Crystal	Symmetry	System	expt.	Method	Remark	Result
MgZn3O4	Amm2	-	-	PBE	doubtful	mean clamped-ion dielectric constant 4.149; static refractive index n(0) averaged over directions 2.037
In3AlGa2P6	#157	-	-	PBEsol	doubtful	mean clamped-ion dielectric constant 10.24; static refractive index n(0) averaged over directions 3.200
Rb4HgP2	#166	-	-	PBEsol	doubtful	mean clamped-ion dielectric constant 5.057; static refractive index n(0) averaged over directions 2.249
TiSiC2	#156	uniaxial [0001] strain of -1%	-	PBEsol	doubtful	mean clamped-ion dielectric constant 13.89
BN	F-43m	+1.2% uniaxial strain along [110]	unstrained BN (F-43m): electronic permittivity = 4.5	PBEsol	-	mean clamped-ion dielectric constant 4.648
ScInYN3	#164	-	-	PBE	doubtful	mean clamped-ion dielectric constant 10.58; static refractive index n(0) averaged over directions 3.253
wurtzite CdS	#186	(0001)-plane biaxial strain: +2.4%, cell clamped out of plane	unstrained CdS (P63mc): electronic permittivity = 5.32; unstrained CdS (wurtzite, P63mc): refractive index = 2.529	PBEsol	doubtful	mean clamped-ion dielectric constant 6.397; static refractive index n(0) averaged over directions 2.529
rock-salt CaS	#225	-	-	PBE	-	mean clamped-ion dielectric constant 5.024; static refractive index n(0) averaged over directions 2.241; extraordinary minus ordinary refractive index 0.000
spinel Y2CdS4	#227	pressure: 0.5 GPa	-	PBEsol	doubtful	mean clamped-ion dielectric constant 6.470; static refractive index n(0) averaged over directions 2.543
WS2	#194	uniaxial [11-20] strain of +1%	unstrained WS2 (3R, R3m): electronic permittivity = 19 (in the basal plane, 298 K, derived from reflectance at 0.83 um); unstrained WS2 (layered, uniaxial, P63/mmc): refractive index = 2.44 (at 1550 nm, along c, spectroscopic ellipsometry)	r2SCAN	-	mean clamped-ion dielectric constant 11.24; static refractive index n(0) averaged over directions 3.352
Al3PAsSb	#44	-	-	PBEsol	doubtful	mean clamped-ion dielectric constant 10.28; static refractive index n(0) averaged over directions 3.206
altaite (PbTe)	-	uniaxial [001] strain of +1%	unstrained PbTe (Fm-3m): electronic permittivity = 32.8, refractive index = 5.5 (infrared)	PBE	doubtful	mean clamped-ion dielectric constant 26.61; static refractive index n(0) averaged over directions 5.159
ZrTiCo2Bi2	#115	constrained to the ZrTiCo2Sb2 lattice	-	PBEsol	doubtful	mean clamped-ion dielectric constant 20.29; static refractive index n(0) averaged over directions 4.505
Sc2InAlN4	P2/m	-1.5% biaxial strain in the (001) plane	-	LDA	doubtful	mean clamped-ion dielectric constant 8.401; static refractive index n(0) averaged over directions 2.898
stishovite (SiO2)	P42/mnm	-	SiO2 (amorphous): electronic permittivity = 2.1	PBEsol	-	mean clamped-ion dielectric constant 3.511
Cs2GeF6	#225	-	-	BLYP	-	mean clamped-ion dielectric constant 2.073; static refractive index n(0) averaged over directions 1.440; extraordinary minus ordinary refractive index 0.000
Ga2PAs	P-4m2	-0.5% biaxial strain in the (100) plane	-	PBEsol	doubtful	mean clamped-ion dielectric constant 11.97; static refractive index n(0) averaged over directions 3.459
willemite-II Si3N4	-	pressure: 2 GPa	Si3N4 (P63/m) at ambient pressure: electronic permittivity = 4	LDA	-	mean clamped-ion dielectric constant 4.679
AlGa3P4	P-43m	+2.4% biaxial strain in the (001) plane	-	PBEsol	doubtful	mean clamped-ion dielectric constant 10.25; static refractive index n(0) averaged over directions 3.201
InAlN2	#156	-	-	PBEsol	doubtful	mean clamped-ion dielectric constant 6.688; static refractive index n(0) averaged over directions 2.586
hexagonal LiO	P63/mmc	-	-	LDA	-	mean clamped-ion dielectric constant 3.206; static refractive index n(0) averaged over directions 1.790; extraordinary minus ordinary refractive index 0.333
KLaTi2O6	Amm2	-	-	PBEsol	-	mean clamped-ion dielectric constant 6.424; static refractive index n(0) averaged over directions 2.534
vacancy-ordered double perovskite Rb2SnBr6	Fm-3m	-	-	PBEsol	doubtful	mean clamped-ion dielectric constant 3.646; static refractive index n(0) averaged over directions 1.909
B1 AlN	-	-	AlN (P63mc): electronic permittivity = 4.6	PBE+D3(BJ)	-	mean clamped-ion dielectric constant 5.144
BCT-ZnO	-	-0.5% equibiaxial strain in (001)	unstrained ZnO (P63mc): electronic permittivity = 3.7 (optical frequencies); unstrained ZnO (wurtzite, P63mc): refractive index = 2.029 (one of two listed values)	PBE	doubtful	mean clamped-ion dielectric constant 5.192; static refractive index n(0) averaged over directions 2.279
TiO2-II	Pbcn	-	TiO2 (phase not stated): refractive index = 2.71 (polymorph); TiO2 (rutile, P42/mnm): electronic permittivity = 7 (single crystal, direction not clearly stated)	PBEsol	-	mean clamped-ion dielectric constant 7.440; static refractive index n(0) averaged over directions 2.728
nitratine (NaNO3)	R-3c	-	refractive index = 1.5 (nitratine, at 589 nm, mean refractive index), size of the birefringence = 0.248 (nitratite, at 589 nm)	LDA	-	mean clamped-ion dielectric constant 2.314; static refractive index n(0) averaged over directions 1.521; extraordinary minus ordinary refractive index -0.232
Zn2SeTe	P-4m2	-	-	PBEsol	doubtful	mean clamped-ion dielectric constant 8.640; static refractive index n(0) averaged over directions 2.939
RbGaF4	#119	-	-	PBE	-	mean clamped-ion dielectric constant 1.946; static refractive index n(0) averaged over directions 1.395; extraordinary minus ordinary refractive index 0.004
α-quartz BeF2	#152	-	BeF2 (phase not stated): refractive index = 1.328 (at 589 nm)	PBE	-	mean clamped-ion dielectric constant 1.822; static refractive index n(0) averaged over directions 1.350; extraordinary minus ordinary refractive index 0.003
BaSrO2	#166	-1.5% equibiaxial strain in (0001)	-	PBE	-	mean clamped-ion dielectric constant 4.102
trigonal Se	P3221	+3% uniaxial strain along [11-20]	unstrained Se (P3121): electronic permittivity = 13.3 (along c, 298 K, crystalline); unstrained Se (trigonal, P3121): refractive index = 2.79 (single crystal, at 1060 nm, in the basal plane, 296 K)	PBE+D3(BJ)	doubtful	mean clamped-ion dielectric constant 19.65; static refractive index n(0) averaged over directions 4.433